DFT results

Formula, Space group, Theory, Average volume per atom [Å3/atom], measured
α-quartz GeO2, P3121, rev-vdW-DF2, 14, volume 13.53 Å³/atom (diffraction)
ReSi, "P213, No. 198", DFT (r2SCAN), 14, volume 13.61 Å³/atom (diffraction)
B2 YAu, Pm-3m, r2SCAN+D3, 23, volume 22.54 Å³/atom (diffraction)
matlockite-type BaClF, "P4/nmm, No. 129", rVV10, 23, volume 23.25 Å³/atom (diffraction)
AlB2-type LuB2, -, DFT (r2SCAN), 11, volume 11.26 Å³/atom (diffraction)
InGdBa2Se5, "Cmc21, No. 36", optB86b-vdW, 30, "volume 29.57 Å³/atom (153 K, diffraction)"
cubic La2O3, -, BLYP, 19, volume 18.62 Å³/atom (diffraction)
SnGa2GeS6, "Fdd2, No. 43", B3LYP, 27, "volume 23.79 Å³/atom (298 K, diffraction)"
In3Lu5, "P63/mcm, No. 193", DFT (PBEsol), 26, -
half-Heusler NiYSb, -, LAK, 22, volume 20.96 Å³/atom (diffraction)
Co3Nb, "P63mc, No. 186", HSEsol, 13, -
α-SnSe, Pnma, AM05, 26, SnSe (Fm-3m): volume 27.27 Å³/atom (diffraction)